At the r2SCAN level, InMoHf2 (P4/mmm) (remark: without LO-TO splitting) shows a top optical phonon of 198 cm⁻¹.

At the PBEsol level, AcNaSbH (P-6m2) (uniaxially strained by +1% along [0001]) (remark: without LO-TO splitting) shows a top optical phonon of 844 cm⁻¹.

According to PET-OMat-S (machine-learned potential), Mg4TeSe3 (Pm-3m) (biaxially strained by +2% in the (111) plane) (remark: without LO-TO splitting) has a top optical phonon of 246 cm⁻¹.

At the r2SCAN level, BiGaMg2O6 (R3) (-4.5% biaxial strain in (10-10), no Poisson relaxation) (remark: without LO-TO splitting) shows a top optical phonon of 727 cm⁻¹.

According to HSE06, Ga2AgPd2 (P-3m1) (remark: without LO-TO splitting) has a top optical phonon of 231 cm⁻¹.

According to PBEsol, CuGaSTe (I212121) (remark: without LO-TO splitting) has a top optical phonon of 297 cm⁻¹.

According to PET-MAD-S 1.6 (machine-learned potential), Cs2GeP2 (Ibam) (-2.4% biaxial strain in the (100) plane) (remark: without LO-TO splitting) has a top optical phonon of 367 cm⁻¹.

According to PET-MAD-S 1.6+D3(BJ) (machine-learned potential), NaLi2AlF6 (R-3) (remark: without LO-TO splitting) has a top optical phonon of 601 cm⁻¹.

At the PBEsol level, ScInCu2Se3S (P1) (remark: without LO-TO splitting) shows a top optical phonon of 346 cm⁻¹.

According to PBEsol, ZrIrPdAl (F-43m) (remark: without LO-TO splitting) has a top optical phonon of 256 cm⁻¹.

At the PET-OMat-S (machine-learned potential) level, AlGa3N3Sb (Cm) (biaxially strained by -2.4% in the (001) plane) (remark: without LO-TO splitting) shows a top optical phonon of 574 cm⁻¹.

At the HSE06 level, CaBaSe2 (P6_3/mmc) (remark: without LO-TO splitting) shows a top optical phonon of 243 cm⁻¹.

According to LDA, HgBe3Te4 (P-43m) (remark: without LO-TO splitting) has a top optical phonon of 484 cm⁻¹.

According to PET-OMat-S+D3(BJ) (machine-learned potential), Li2KRbTe2 (P4mm) (remark: without LO-TO splitting) has a top optical phonon of 333 cm⁻¹.

According to r2SCAN, Al2Ga4N3P3 (C222) (remark: without LO-TO splitting) has a top optical phonon of 571 cm⁻¹.

At the PBEsol level, Sn2CdPb3S6 (C2/m) (remark: without LO-TO splitting) shows a top optical phonon of 242 cm⁻¹.

At the PBEsol level, InGa3AsBi3 (Amm2) (biaxially strained by +1% in the (001) plane) (remark: without LO-TO splitting) shows a top optical phonon of 210 cm⁻¹.

According to HSE06, Hf2N2Se (P63/mmc) (+0.75% biaxial strain in the (0001) plane) (remark: without LO-TO splitting) has a top optical phonon of 665 cm⁻¹.

At the r2SCAN level, GaTiSi (Cmcm) (uniaxially strained by +1.6% along [010]) (remark: without LO-TO splitting) shows a top optical phonon of 405 cm⁻¹.

According to PBEsol, HfPb2O4 (P4_2/mbc) (lattice parameters set to Sn2HfO4 values) (remark: without LO-TO splitting) has a top optical phonon of 649 cm⁻¹.

According to HSE06, AlZr4Ge (I422) (remark: without LO-TO splitting) has a top optical phonon of 321 cm⁻¹.

According to HSE06, Na4AgCl5 (R-3m) (remark: without LO-TO splitting) has a top optical phonon of 245 cm⁻¹.

At the PET-MAD-S 1.6 (machine-learned potential) level, In4PbS3 (I4/mmm) (remark: without LO-TO splitting) shows a top optical phonon of 191 cm⁻¹.

According to PET-OMat-S (machine-learned potential), Zn5S3SeTe (R3m) (remark: without LO-TO splitting) has a top optical phonon of 315 cm⁻¹.

At the PET-OMat-S (machine-learned potential) level, AlIn4P2As3 (R3m) (remark: without LO-TO splitting) shows a top optical phonon of 345 cm⁻¹.

At the r2SCAN level, HgS (R3m) (remark: without LO-TO splitting) shows a top optical phonon of 272 cm⁻¹. Measurements on HgS (cinnabar, P3121) find a highest zone-centre phonon of 347.6 cm⁻¹ (powder, Raman spectroscopy).

At the r²SCAN+D3(BJ)-ATM level, AlSr2AsO6 (Fm-3m) (uniaxially strained by +2% along [111], zero transverse strain) (remark: without LO-TO splitting) shows a top optical phonon of 782 cm⁻¹.

At the r2SCAN level, MgZnTe2 (P-4m2) (-0.75% biaxial strain in the (001) plane) (remark: without LO-TO splitting) shows a top optical phonon of 305 cm⁻¹.

According to r2SCAN, Rb4TeSe (P4/mmm) (remark: without LO-TO splitting) has a top optical phonon of 97 cm⁻¹.

According to PET-OMat-S (machine-learned potential), CaLa2Ir (R3m) (at 4 GPa) (remark: without LO-TO splitting) has a top optical phonon of 153 cm⁻¹.

According to r2SCAN, chalcopyrite silver aluminium telluride (biaxially strained by -1.6% in the (110) plane) (remark: without LO-TO splitting) has a top optical phonon of 320 cm⁻¹.

At the r2SCAN level, GaInCu2Se4 (I-42m) (remark: without LO-TO splitting) shows a top optical phonon of 251 cm⁻¹.